First-principles data

formula  symmetry  case  functional  remark  result  measured
trigonal ordered W0.375Mo0.625N  P-3m1  -  r²SCAN  doubtful: the cells may differ in a second way, such as a distortion that only some of them made, so their differences needn't come from the stated change  V/N 10.0 A^3/atom  -
tetragonal Fe6PtNi  P4/mmm  -  GGA-PBEsol  -  net magnetic moment μ 2.12 μB per atom  -
cubic BST50 (BaSrTi2O6)  Fm-3m  -  PW91  -  V/N 12.6 A^3/atom  -
LaBiAl2O6  R32  -  r²SCAN  -  me* 0.33 m_e  -
delta′-niobium mononitride  -  under biaxial strain of -0.8% in the (0001) plane  GGA-PBE  -  V/N 10.6 A^3/atom  unstrained NbN (P63/mmc): volume = 10.55 Å³/atom (diffraction)
YAgMg  P-62m  on the lattice of YAgGe  TPSS  -  electronic density of states near the Fermi level (within about 0.2 eV) 0.960 states/eV per atom  -
rhombohedral YAl3O6  R3  -  SCAN  doubtful  orientationally averaged effective hole mass (harmonic average) 1.097 m_e  -
tetragonal ordered Ba0.5Sr0.5F2  P4/mmm  -  mBJ  -  computed direct band gap 9.688 eV  -